Experimentally, unstrained InS (Pnnm) has a volume of 23.29 Å³/atom (diffraction). When indium monosulfide in Pnnm (+1% equibiaxial strain in (001)) is calculated with PBEsol+D3 (remark: doubtful: it relaxed to a cell whose proportions differ from the given one's by over 8%), the volume is 22 Å³ per atom.
When vanadium tetraphosphide in C2/c (-2.4% equibiaxial strain in (100)) is calculated with DFT (PBEsol), the volume is 15 Å³ per atom.
We ran MACE-MPA-0 (machine-learned potential) on NiAg3 in Pm-3m and found that its volume is 16 Å³ per atom.
When TiGeO4 in I-4m2 (-1.2% equibiaxial strain in (001)) is calculated with rigid-ion Morse (force field), the volume is 11 Å³ per atom.
When Sr2PdZnN in P4/mmm is calculated with PET-MAD-S 1.6 (machine-learned potential), the volume is 22 Å³ per atom.
We ran DFT (PBEsol) on PdPtSe2 in Pmmm and found that its volume is 21 Å³ per atom.
When ordered Cs0.25K0.75H in I4/mmm (+2.4% equibiaxial strain in (001)) is calculated with DFT (r2SCAN), the volume is 27 Å³ per atom.
We ran DFT (PBEsol) on ordered ScZn0.75Cd0.25Sn in Imm2 and found that its volume is 20 Å³ per atom.
We ran WC on Ti2NbSn in P4/mmm and found that its volume is 18 Å³ per atom.
When Ca4Po3Te in Pm-3m is calculated with revTPSS, the volume is 34 Å³ per atom.
When InAl4N2As3 in I-4m2 is calculated with DFT (PBEsol), the volume is 18 Å³ per atom.
When HfNb2N in P4/nmm is calculated with DFT (PBEsol), the volume is 15 Å³ per atom.